First-principles data

ordered In₀.₈Al₀.₂P in R3m; PET-OMAD-S (machine-learned potential); incompressibility: 69 GPa
Na₂PdC₂ in P3̄m1; HSE06; unit cell dimension a: 4.481 Å; length of lattice vector c: 5.253 Å; crystal density: 3.207 g cm⁻³; average nearest-neighbor distance: 1.957 Å; minimum distance from Pd to its nearest neighbors: 1.999 Å; longest Pd–neighbour distance in the first coordination sphere: 1.999 Å; vs experiment: a = 4.464 Å (powder diffraction)